Simulation summary

| Formula | Space group | Case | Functional | Remark | Electron affinity [eV] | experiment |
|---|---|---|---|---|---|---|
| (0 1 0)-oriented GeSi2N4 surface | No. 11 | t_film = 5.9 Å | DFT (PBEsol) | - | 4.64 | - |
| fluorite CdF2 | Fm-3m | (110) surface, 7.7 Å film | DFT (PBEsol) | - | 4.80 | CdF2 (fluorite, Fm-3m): electron affinity = 4 eV (single crystal, photoemission yield) |
| (0 1 0)-oriented ordered Sn0.5Ge0.5O2 surface | No. 14 | t_film = 9.9 Å | PBE0@PBE | - | 6.12 | - |
| AgInS2 | Pna21 | (010) surface, 4.1 Å film | DFT-LDA | - | 4.28 | - |
| rock-salt SnTe | Fm-3m | (001) surface, 6.3 Å film | DFT (PBEsol) | - | 3.39 | SnTe (cubic, Fm-3m): electron affinity = 4.5 eV (298 K) |
| zinc-blende GaP | F-43m | (110) surface, 3.9 Å film | r2SCAN meta-GGA | - | 3.67 | electron affinity = 3.74 eV ((110) face, photoemission ionisation energy less the band gap) |
| PbO | Pmn21 | sheet, 2 layers | rev-vdW-DF2 | - | 2.77 | - |
| (0 0 1)-oriented alpha-cristobalite SiO2 surface | - | t_film = 8.9 Å | HSE06 hybrid DFT | - | 4.14 | SiO2 (amorphous): electron affinity = 0.9 eV (298 K) |
| (11-20)-oriented Rb2PdC2 surface | No. 164 | t_film = 5.5 Å | DFT (PBE) | - | 0.71 | - |
| Pt3Se4S2 | No. 146 | 2D slab, layer count 2 | PBE+D3(BJ) | doubtful | 4.37 | - |
| (0 1 0)-oriented VTiO4 surface | No. 65 | t_film = 6.5 Å | DFT (PBE) | - | 5.32 | - |
| Ge5SiP6 | - | 2D slab | PW91 | - | 3.91 | - |
| (11-20)-oriented ordered Rb0.5K0.5H surface | No. 166 | t_film = 8.3 Å | DFT (PBE) | - | 0.96 | - |
| HfO2 | Pca21 | (010) surface, 15.1 Å film | DFT (PBE) | - | 3.42 | HfO2 (phase not stated): electron affinity = 2.5 eV |
| (1 0 0)-oriented BiCuSeO surface | No. 129 | t_film = 7.9 Å | HSEsol | - | 3.74 | - |
| (11-20)-oriented InAlAsSb surface | No. 156 | t_film = 10.8 Å | DFT-LDA | - | 4.19 | - |
| Y2O3 | - | slab model of the (0001) surface, around 10 Å in thickness | WC | - | 0.48 | - |
| (10-10)-oriented wurtzite AlN surface | - | t_film = 10.8 Å | HSE06@PBE | - | 2.69 | AlN (P63mc): electron affinity = 1.9 eV |
| (11-20)-oriented CuPt-ordered InP0.5As0.5 surface | No. 160 | t_film = 8.5 Å | r2SCAN meta-GGA | - | 3.92 | - |
| MoSSe | No. 8 | 2D slab, layer count 2 | PBE+D3(BJ) | doubtful | 3.85 | - |
| (1 0 0)-oriented orthorhombic MgGeN2 surface | - | t_film = 11.0 Å | DFT-LDA | - | 3.55 | - |
| Al5GaN6 | - | (10-10) film, about 9 Å thick ({11-20} on the underlying hexagonal axes) | r2SCAN meta-GGA | - | 2.65 | - |
| (1 0 0)-oriented Li3Cl2I surface | No. 139 | t_film = 11.6 Å | LAK | - | 1.66 | - |
| (0 1 0)-oriented ordered Al0.5Ga0.5As surface | No. 8 | t_film = 17.9 Å | HSE06@PBE | - | 3.60 | - |